First-principles data

* dizinc stannate (Zn$_{2}$SnO$_{4}$) (No. 65): MS2 V/N 11.7 Å^3/atom
* V$_{4}$TiC$_{4}$ (No. 87): SG4 V/N 9.9 Å^3/atom
* MgSc2Pd3 (P4/mmm), +1.2% uniaxial strain along [110]: PET-OMat-S (machine-learned potential) V/N 17.7 Å^3/atom
* rutile SnO2 (P42/mnm), +3% biaxial strain in the (100) plane: DFT-LDA V/N 12.0 Å^3/atom; vs observed: unstrained SnO2 (P42/mnm): volume = 11.91 Å³/atom (diffraction)
* GaInNAs (No. 31), biaxial ε$_{∥}$ = -3%, (001) plane: r²SCAN+SOC V/N 18.2 Å^3/atom
* Ga$_{2}$AlAsSe$_{2}$S (No. 8): DFT-LDA V/N 22.9 Å^3/atom
* VMo$_{3}$N$_{4}$ (No. 164): HSE V/N 9.5 Å^3/atom
* Mg$_{4}$LaY (No. 216), biaxial ε$_{∥}$ = -4.5%, (110) plane: MS-PBEl V/N 26.0 Å^3/atom
* Au$_{2}$InSn (No. 160): TM V/N 22.4 Å^3/atom
* LiSr$_{2}$AgO$_{4}$ (No. 123), -1.5% uniaxial strain parallel to [001]: MACE-MPA-0+D3(BJ) (machine-learned potential) V/N 13.9 Å^3/atom
* Li2Ge4Sb5As (Cm): r²SCAN+SOC V/N 28.2 Å^3/atom
* Ti$_{3}$NbC (No. 221): r²SCAN+SOC V/N 15.0 Å^3/atom
* Ba$_{2}$ZrTiO$_{6}$ (No. 225), +0.75% uniaxial strain parallel to [111]: GGA-PBEsol V/N 13.5 Å^3/atom
* TaAg$_{2}$In (No. 216): rMS-RPBEl V/N 18.4 Å^3/atom
* anti-La2O3-type Mg$_{3}$Sb$_{2}$, +1.5% uniaxial strain parallel to [0001]: r²SCAN V/N 26.4 Å^3/atom; vs observed: unstrained Mg3Sb2 (P-3m1): volume = 26.18 Å³/atom (diffraction)
* Zn$_{2}$Pb$_{2}$Bi$_{3}$As (No. 5): PET-OMAD-S (machine-learned potential) V/N 32.7 Å^3/atom